Simulation summary

Sr3Ca2Al9 in R-3m
functional: r²SCAN
plasma frequency ω_p: 3.2 eV
square root of the mean-square Fermi velocity: 0.52 ×10⁶ m/s
electronic density of states N(E_F) for both spin directions: 0.36 per eV per atom
electron–phonon coupling constant λ: 0.31
transport electron-phonon coupling constant: 0.33
phonon energy at which the cumulative transport electron-phonon coupling reaches half its total: 23 meV

LaNiSi in I41md, no. 109
functional: r²SCAN
plasma frequency ω_p: 2.7 eV
square root of the mean-square Fermi velocity: 0.26 ×10⁶ m/s
electronic density of states N(E_F) for both spin directions: 0.87 per eV per atom
electron–phonon coupling constant λ: 0.77
transport electron-phonon coupling constant: 0.81
phonon energy at which the cumulative transport electron-phonon coupling reaches half its total: 15 meV
experiment: electron–phonon coupling constant = 0.48 (polycrystal, by McMillan's formula, from Tc and the calorimetric Debye temperature)

MgMnGe in P4/nmm, no. 129
functional: GGA-PBEsol
plasma frequency per spin channel: 1.4 eV
density of states at the Fermi level per spin: 0.35 per eV per atom
electron-phonon coupling strength for carriers of either spin: 0.33
λ_tr (each spin): 0.33

Zr3NiO in Cmcm
functional: r²SCAN
plasma frequency ω_p: 3.3 eV
square root of the mean-square Fermi velocity: 0.33 ×10⁶ m/s
electronic density of states N(E_F) for both spin directions: 0.62 per eV per atom
electron–phonon coupling constant λ: 0.64
transport electron-phonon coupling constant: 0.68
phonon energy at which the cumulative transport electron-phonon coupling reaches half its total: 17 meV

perovskite-type ScRh3B
functional: r²SCAN
plasma frequency ω_p: 3.7 eV
square root of the mean-square Fermi velocity: 0.33 ×10⁶ m/s
electron–phonon coupling-weighted log-average phonon energy ħω_log: 17 meV
Allen–Dynes root-mean-square phonon frequency ω_2: 24 meV
λ⟨ω²⟩: 190 meV²
median phonon energy weighted by α²F(ω)/ω: 16 meV

La2Rh2Ga in Cmce, no. 64
functional: r²SCAN
Drude plasma frequency in the a direction: 3.3 eV
ω_p (E ∥ b): 2.8 eV
plasma energy along the c axis: 3.6 eV

La3Pd3Ge in Imm2, no. 44
functional: r²SCAN
Drude plasma frequency in the a direction: 3.0 eV
ω_p (E ∥ b): 3.1 eV
plasma energy along the c axis: 2.2 eV

molybdenum triboride (MoB3) in R-3m, no. 166
functional: r²SCAN
plasma frequency ω_p: 3.0 eV
square root of the mean-square Fermi velocity: 0.53 ×10⁶ m/s
electronic density of states N(E_F) for both spin directions: 0.11 per eV per atom
electron–phonon coupling constant λ: 0.24
transport electron-phonon coupling constant: 0.24
phonon energy at which the cumulative transport electron-phonon coupling reaches half its total: 56 meV

ZrGeSb in P4/nmm, no. 129
functional: PBEsol+SOC
Drude plasma frequency in the a direction: 5.0 eV
plasma energy along the c axis: 2.4 eV

NbRu6Al5 in Immm, no. 71
functional: r²SCAN
Drude plasma frequency in the a direction: 4.6 eV
ω_p (E ∥ b): 4.4 eV
plasma energy along the c axis: 3.5 eV

C36 NbZn2 in P63/mmc, no. 194
functional: r²SCAN
Drude plasma frequency in the a direction: 2.5 eV
plasma energy along the c axis: 2.5 eV

Sr3Ir4Ga4 in I-43m, no. 217
functional: PBEsol+SOC
plasma frequency ω_p: 2.1 eV
square root of the mean-square Fermi velocity: 0.23 ×10⁶ m/s
electronic density of states N(E_F) for both spin directions: 0.66 per eV per atom
transport electron-phonon coupling constant: 0.49
phonon energy at which the cumulative transport electron-phonon coupling reaches half its total: 13 meV
phonon energy at which the cumulative resistivity at 77 K reaches 50% of its total: 11 meV

LuPtIn in P-62m
functional: PBEsol+SOC
Drude plasma frequency in the a direction: 2.8 eV
plasma energy along the c axis: 4.8 eV

ScCu4Si2 in P42/mnm, no. 136
functional: r²SCAN
plasma frequency ω_p: 3.9 eV
square root of the mean-square Fermi velocity: 0.46 ×10⁶ m/s
electronic density of states N(E_F) for both spin directions: 0.37 per eV per atom
electron–phonon coupling constant λ: 0.34
transport electron-phonon coupling constant: 0.34
phonon energy at which the cumulative transport electron-phonon coupling reaches half its total: 20 meV

ordered BaMg2.5Zn2.5 in Pmmm, no. 47
functional: r²SCAN
Drude plasma frequency in the a direction: 5.8 eV
ω_p (E ∥ b): 3.7 eV
plasma energy along the c axis: 3.8 eV

Co5Ni in Amm2, no. 38
functional: GGA-PBEsol
majority-spin plasma energy: 4.9 eV
N(E_F) for majority spin: 0.16 per eV per atom
λ (majority spin): 0.065
transport EPC parameter in the majority spin channel: 0.064
ħω_p (minority spin): 3.2 eV
density of states at the Fermi energy in the minority spin channel: 0.78 per eV per atom

Sc2MgIr4In in P4/mmm, no. 123
functional: PBEsol+SOC
Drude plasma frequency in the a direction: 4.6 eV
plasma energy along the c axis: 4.4 eV

Ca3Pd in Pnma, no. 62
functional: r²SCAN
plasma frequency ω_p: 2.7 eV
square root of the mean-square Fermi velocity: 0.40 ×10⁶ m/s
electronic density of states N(E_F) for both spin directions: 0.54 per eV per atom
electron–phonon coupling constant λ: 0.15
transport electron-phonon coupling constant: 0.15
phonon energy at which the cumulative transport electron-phonon coupling reaches half its total: 8.9 meV

Pd2Zn in Pnma, no. 62
functional: r²SCAN
Drude plasma frequency in the a direction: 5.0 eV
ω_p (E ∥ b): 3.9 eV
plasma energy along the c axis: 5.0 eV

PdPt2Sn4 in R-3m, no. 166
functional: PBEsol+SOC
plasma frequency ω_p: 5.8 eV
square root of the mean-square Fermi velocity: 0.92 ×10⁶ m/s
electronic density of states N(E_F) for both spin directions: 0.32 per eV per atom
electron–phonon coupling constant λ: 0.37
transport electron-phonon coupling constant: 0.36
phonon energy at which the cumulative transport electron-phonon coupling reaches half its total: 8.6 meV

Sc2MgIr4Ga in P4/mmm
functional: r²SCAN
Drude plasma frequency in the a direction: 5.4 eV
plasma energy along the c axis: 5.4 eV

CaPt3P in P4/nmm, no. 129
functional: r²SCAN
plasma frequency ω_p: 3.7 eV
square root of the mean-square Fermi velocity: 0.47 ×10⁶ m/s
electronic density of states N(E_F) for both spin directions: 0.43 per eV per atom
electron–phonon coupling constant λ: 1.15
transport electron-phonon coupling constant: 0.94
phonon energy at which the cumulative transport electron-phonon coupling reaches half its total: 7.9 meV

B2 HoRh
functional: r²SCAN
plasma frequency ω_p: 4.7 eV
square root of the mean-square Fermi velocity: 0.61 ×10⁶ m/s
electronic density of states N(E_F) for both spin directions: 0.43 per eV per atom
electron–phonon coupling constant λ: 0.11
transport electron-phonon coupling constant: 0.11
phonon energy at which the cumulative transport electron-phonon coupling reaches half its total: 9.1 meV

Ta2PdS6 in C2/m
functional: PBEsol+SOC
plasma frequency ω_p: 2.2 eV
square root of the mean-square Fermi velocity: 0.49 ×10⁶ m/s
electron–phonon coupling-weighted log-average phonon energy ħω_log: 15 meV
Allen–Dynes root-mean-square phonon frequency ω_2: 21 meV
λ⟨ω²⟩: 140 meV²
median phonon energy weighted by α²F(ω)/ω: 14 meV